Calculated properties

When Ge_Ga in hexagonal Co3Ga in No. 194 (sublattice concentration 1/6) is calculated with PBEsol, the unit-cell edge length a is 5.005 Å, the unit-cell edge length c is 4.041 Å, the average distance from the dopant site to its 12 nearest neighbors is 2.492 Å and the change in cell volume per atom is -0.174 %.

We ran PBE on BaCuRuAs2 in I-4m2 and found that its unit-cell edge length a is 4.128 Å and its unit-cell edge length c is 12.67 Å.

When Au_Pb in trigonal Pb2SnS3 in No. 164 (sublattice concentration 1/8) is calculated with PBE, the unit-cell edge length a is 4.174 Å, the unit-cell edge length c is 10.42 Å, the average distance from the dopant site to its 6 nearest neighbors is 2.887 Å and the change in cell volume per atom is -0.863 %.

When Cl_S (site 2 of 3) in trigonal Hf4S7Se in No. 156 (sublattice concentration 1/21) is calculated with PBE+D3(BJ), the unit-cell edge length a is 7.218 Å, the unit-cell edge length c is 5.859 Å, the average distance from the dopant site to its 3 nearest neighbors is 2.680 Å and the change in cell volume per atom is 0.014 %.

When La substituting for Th in ThSi in Pnma (1 in 16) is calculated with r²SCAN, the unit-cell edge length a is 8.013 Å, the b-axis lattice constant is 4.118 Å, the unit-cell edge length c is 5.931 Å, the average distance from the dopant site to its 7 nearest neighbors is 3.153 Å and the change in cell volume per atom is 0.291 %.

Experimentally, Pt3Te4 (R-3m) has a = 3.99, c = 35.4 Å (trigonal layered mitrofanovite, single crystal, hexagonal setting, synchrotron X-ray diffraction). We ran PBE+D3(BJ) on mitrofanovite Pt3Te4 in No. 166 and found that its unit-cell edge length a is 4.002 Å and its unit-cell edge length c is 34.82 Å.

We ran PBE+D3(BJ) on hexagonal TaMoS2Te2 in No. 187 and found that its unit-cell edge length a is 3.281 Å and its unit-cell edge length c is 13.26 Å.

We ran PBEsol on Pb_Pt (next to 6 Cu and 6 Pt) in monoclinic Pt5Cu3Al2 in No. 12 (sublattice concentration 1/15) and found that its unit-cell edge length a is 4.859 Å, its b-axis lattice constant is 14.04 Å, its unit-cell edge length c is 4.449 Å, its average distance from the dopant site to its 12 nearest neighbors is 2.780 Å and its change in cell volume per atom is 2.221 %.

We ran LDA on Ta substituting for Ti in TiSiO4 in Cmmm (1 in 4) and found that its unit-cell edge length a is 6.263 Å, its b-axis lattice constant is 6.277 Å, its unit-cell edge length c is 2.776 Å, its average distance from the dopant site to its 6 nearest neighbors is 1.964 Å and its change in cell volume per atom is 1.908 %.

When Al substituting for Si (site 2 of 4) in Si in I-43m (1 in 46) is calculated with PBE, the unit-cell edge length a is 10.12 Å, the average distance from the dopant site to its 4 nearest neighbors is 2.474 Å and the change in cell volume per atom is 0.657 %.

In the lab, GeSe (Pnma) shows a = 10.84 Å (orthorhombic layered alpha phase, powder, Pnma setting, X-ray diffraction reference card, on the paper's own axes) and a density of 5.6 g/cm³. We ran rev-vdW-DF2 on α-germanium(II) selenide and found that its unit-cell edge length a is 11.13 Å, its b-axis lattice constant is 3.904 Å, its unit-cell edge length c is 4.350 Å, its calculated density is 5.328 g/cm^3, its nearest-neighbor distance averaged over all atoms is 2.576 Å and its mean spacing of neighbouring layers is 5.563 Å.

We ran PBE+D3(BJ) on Sb_W (site 2 of 4) in trigonal W4Se5Te3 in No. 156 (sublattice concentration 1/12) and found that its unit-cell edge length a is 3.400 Å, its unit-cell edge length c is 26.27 Å, its average distance from the dopant site to its 6 nearest neighbors is 2.837 Å and its change in cell volume per atom is 2.223 %.